C15 Co2Zr [Fd-3m] by optB88-vdW → cell parameter a 6.879 angstrom [experiment: a = 6.96 Å (polycrystal, X-ray diffraction at room temperature)]